Simulation summary

Task: estimate the PBE result for elpasolite Rb2KScF6.
Answer: formation energy per atom -3.29 eV per atom

Q: What does r2SCAN give for Mg2BN2F [Imm2]?
A: The formation energy per atom is -1.71 eV per atom.

Q: What does r²SCAN+rVV10 give for BaNi2Ga2 [Cmcm]?
A: The formation energy per atom is -0.35 eV per atom.

Q: What does r2SCAN give for NaFeS2 [P1]?
A: The formation energy per atom is -0.86 eV per atom.

Task: estimate the r²SCAN+rVV10 result for CsLuO2 [P4/nmm].
Answer: formation energy per atom -2.90 eV per atom

Task: estimate the r2SCAN result for xenotime thulium phosphate.
Answer: formation energy per atom -3.34 eV per atom
Experiment gives TmPO4 (I41/amd) a formation enthalpy of -1965 kJ/mol (powder, 298.15 K, oxide-melt solution calorimetry).

Task: estimate the r²SCAN+U result for MnO(OH) [Pc].
Answer: formation energy per atom -1.67 eV per atom
Experimentally, MnO(OH) (monoclinic, P21/c) has a formation enthalpy of -577 kJ/mol (298 K).

Task: estimate the r²SCAN+U result for inverse trirutile Cr2WO6.
Answer: formation energy per atom -2.32 eV per atom

Q: What does r2SCAN give for KAlSiS4 [I-4]?
A: The formation energy per atom is -1.23 eV per atom.

Q: What does r2SCAN give for AlCr3N4 [I4/mmm]?
A: The formation energy per atom is -0.99 eV per atom.

Q: What does r²SCAN+rVV10 give for Rb2AcSe2 [R-3m]?
A: The formation energy per atom is -1.65 eV per atom.

Task: estimate the r²SCAN+U result for CoI6 [I-4].
Answer: formation energy per atom -0.10 eV per atom

Task: estimate the optB86b-vdW result for WSb2O6 [Fmm2].
Answer: formation energy per atom -1.82 eV per atom

Q: What does r2SCAN give for Ti3Nb2Ge3 [P6_3/mcm]?
A: The formation energy per atom is -0.64 eV per atom.

Q: What does r2SCAN give for CoTaO4 [I4_1md]?
A: The formation energy per atom is -2.29 eV per atom.

Q: What does r2SCAN give for KBa2Ta3O10 [Amm2]?
A: The formation energy per atom is -3.15 eV per atom.